DFT results

Experiment gives unstrained GaN (F-43m) a highest zone-centre phonon of 552 cm⁻¹. Calculations on zinc-blende GaN (-1.6% [110] uniaxial strain) with PBEsol (remark: without LO-TO splitting) yield a top optical phonon of 548 cm⁻¹.
With PBEsol, we obtain for monoclinic ScTa5 (C2/m, No. 12) (remark: without LO-TO splitting) a top optical phonon of 219 cm⁻¹.
With PET-OMAD-S (machine-learned potential), we obtain for monoclinic InTeS (P21/c, No. 14) (remark: doubtful: it relaxed to a cell whose proportions differ from the given one's by over 8%; without LO-TO splitting) a top optical phonon of 289 cm⁻¹.
Calculations on cubic Fe4Ti3Si (Im-3m, No. 229) with MACE-MPA-0 (machine-learned potential) (remark: without LO-TO splitting) yield a top optical phonon of 332 cm⁻¹.